Simulation summary

| compound | space group | case | measured | functional | remark | result |
|---|---|---|---|---|---|---|
| RuSn2 | I4/mcm, no. 140 | (110) plane strained biaxially by -1% | unstrained RuSn2 (I4/mcm): volume 19.37 Å³/atom (diffraction) | optB88-vdW | - | volume 20.7 A^3/atom |
| ScPd2Au | P4/mmm, no. 123 | - | - | BEEF-vdW | - | E_f -0.79 eV per atom |
| FrPdS2 | Cmcm, no. 63 | - | - | PBEsol | - | volume 36.3 A^3/atom |
| MgY2Cu | P4mm, no. 99 | - | - | PBEsol | - | bulk elastic modulus 49 GPa |
| Ca2MgPd2 | Immm, no. 71 | (001) plane strained biaxially by +1.6% | - | LDA | - | density of states within about 0.2 eV of the Fermi energy 0.412 states/eV per atom; strain energy per atom 4.749 meV/atom; ⟨σ∥⟩ (tension positive) 2.144 GPa |
| CaRh3Ga2 | P6/mmm | on the lattice of LaRh3Ga2 | - | HISS+SOC | - | computed VBM–CBM gap 0.00 eV |
| ZrWFe2 | P4/mmm, no. 123 | - | - | HSE06 | doubtful | lowest zone-center optical phonon frequency (negative if imaginary) -87.76 cm^-1 |
| MgSrF2 | R-3m | - | - | r2SCAN+rVV10 | - | E_f -2.46 eV per atom |
| Be2C3 | Pnnm, no. 58 | - | - | r²SCAN | - | E_f 0.24 eV per atom |
| Cd4SnSb | P4/mmm, no. 123 | - | - | revTPSS | - | density of states within about 0.2 eV of the Fermi energy 0.463 states/eV per atom |
| TaNb2 | Cmmm, no. 65 | - | - | PET-OMat-S (machine-learned potential) | - | bulk elastic modulus 174 GPa |
| β-selenium(IV) oxide | - | (001) plane strained biaxially by +1.6% | - | HSE06+D3(BJ) | - | computed VBM–CBM gap 5.14 eV |
| Sc4CS3 | Cmmm | - | - | PET-MAD-S 1.6 (machine-learned potential) | - | GH 76.59 GPa; Hill-averaged Young's modulus 183.2 GPa; Voigt-Reuss-Hill Poisson ratio ν_VRH 0.196; longitudinal sound speed in the polycrystalline material 7.488 km s⁻¹; vt (polycrystal) 4.606 km s⁻¹; θD from the mean sound velocity 593.7 K |
| ScCu2O4 | I41/a, no. 88 | - | - | PBEsol | - | bulk elastic modulus 185 GPa |
| CaLaAuCu | P3m1, no. 156 | lattice fixed to that of CaLaIrCu | - | HSE06 | - | computed VBM–CBM gap 0.00 eV |
| Pt2Si (diplatinum silicide) | I4/mmm, no. 139 | [110], [001] shear strain component = +5.4% | - | r²SCAN | - | average nearest-neighbor distance 2.434 Å; min. Pt–1NN distance 2.434 Å; longest center-to-vertex distance in the Pt coordination polyhedron 2.984 Å |
| ZnAt2 | P42/nmc, no. 137 | - | - | rVV10 | without LO-TO splitting | top zone-centre optical mode 186 cm^-1 |
| Ba2BiSbO6 | R-3 | +2% biaxial strain in the (0001) plane | - | PBEsol | - | low-frequency dielectric constant 34.9 |
| Lu2N | R-3m, no. 166 | - | - | PBEsol | - | elastic modulus C13 39.80 GPa; elastic modulus C33 184.2 GPa; elastic modulus C44 31.66 GPa; direction-averaged ωp 3.935 eV; bare in-plane plasma frequency ωp,ab 4.483 eV; Drude plasma frequency for light polarized along c 2.502 eV |
| Ba4PbTeSe4 | I4/m, no. 87 | - | - | PBEsol | - | θD from the mean sound velocity 196.0 K |
| ZnSnBi2 | R3m | - | - | PET-MAD-S 1.6 (machine-learned potential) | - | E_f 0.05 eV per atom |
| SrThF6 | R-3 | - | - | PBEsol | - | lowest zone-center optical phonon frequency (negative if imaginary) 31.04 cm^-1; average ε∞ 1.873; long-wavelength index of refraction (isotropic average) 1.369; linear birefringence (e-ray index minus o-ray index) 0.000 |
| BaHfSb2 | R-3m | on the lattice of BaHfAs2 | - | r²SCAN | - | density of states within about 0.2 eV of the Fermi energy 0.189 states/eV per atom; average vF 7.138 10⁵ m/s |
| KNa2Au3Sb2 | R-3m, no. 166 | - | - | PBEsol | - | bulk elastic modulus 30 GPa |
| In4P2BiSb | P3m1, no. 156 | - | - | HSE06 | - | volume 30.9 A^3/atom |
| BaCdIn3 | I-4m2, no. 119 | uniaxial strain ∥ [100]: +2% | - | HSE06 | - | volume 30.0 A^3/atom |
| TiPt8 | I4/mmm | - | - | HISS | - | computed VBM–CBM gap 0.00 eV |
| BeCd4S5 | I-4m2, no. 119 | - | - | PBEsol | - | bulk elastic modulus 66 GPa |
| wurtzite ZnO | P63mc | -0.75% biaxial strain in the (10-10) plane | unstrained ZnO (wurtzite, P63mc): band gap 3.35 eV (300 K, direct) | AM05 | - | computed VBM–CBM gap 0.80 eV |
| IrAl5 | Pmmm, no. 47 | (010) plane strained biaxially by +0.8% | - | r²SCAN | without LO-TO splitting | top zone-centre optical mode 405 cm^-1 |
| CaZn2PI3 | Pm, no. 6 | - | - | PBEsol | - | bulk elastic modulus 12 GPa |
| V3B4 | Immm, no. 71 | - | - | HSE06 | - | lowest zone-center optical phonon frequency (negative if imaginary) 240.6 cm^-1 |